Calculated properties

Formula	Symmetry	System	observed	Functional	Remark	Result
chalcopyrite magnesium silicon nitride	-	$\mathrm{Mg_{Si}}^{0}$, 32-atom host supercell	-	DFT (LDA)	-	net spin moment of the cell 2 μB; largest spin moment on one atom 0.373 μB
ordered Si$_{0.5}$Ge$_{0.5}$	Pmma	-	-	DFT-r2SCAN	-	theoretical smallest direct gap 0.832 eV
MnFe$_2$Ni$_3$	Pmmm	-	-	PET-OMat-S (machine-learned potential)	-	lowest optical phonon at the zone centre (negative if imaginary) 92.87 cm⁻¹
TaSi2C2Sn	P3m1	(11-20) surface, 6.2 Å film	-	DFT-PBE	-	surface energy 1.42 J/m2
Sb2Se2Te	R-3m	Ge substituting for Sb, under +3% of biaxial strain in the (0001) plane (on the ordered crystal's own axes), 1 in 14	-	PBE+D3(BJ)	-	substitution energy 0.39 eV
ordered InP$_{0.6}$As$_{0.4}$	I$\bar{4}$m2	-	-	SevenNet-0 (machine-learned potential)	-	formation energy -0.22 eV/atom
w-boron nitride (11$\bar{2}$0) surface	P6$_3$mc	5.1 Å thick layer	-	DFT-PBE	-	surface energy 2.09 J/m2
orthorhombic perovskite BTO	-	-	volume = 12.87 Å³/atom (diffraction)	rigid-ion Morse (force field)	doubtful	volume 12.8 Å³/atom
titanium trisulfide	P2$_1$/m	atomically thin sheet, 1L nanosheet	-	r2SCAN+D3(BJ)	-	electron affinity 5.05 eV
TiMoWSnS$_8$	P$\bar{1}$	-	-	DFT-r2SCAN	doubtful: the cell and its end members may not have kept one structure	energy of mixing from TiMo2SnS8 and TiW2SnS8 in the C2/m structure -2.412 meV/atom
ordered KTa$_{0.5}$Nb$_{0.5}$O$_3$	Fm$\bar{3}$m	$\mathrm{V_{K}}^{0}$, 40-atom host supercell	-	DFT-r2SCAN	doubtful	net spin moment of the cell 0.288 μB; largest spin moment on one atom 0.014 μB
Li2AuAlAs2	R3m	(11-20) surface, 8.5 Å film	-	revPBE+D3(BJ)	-	electron affinity 3.34 eV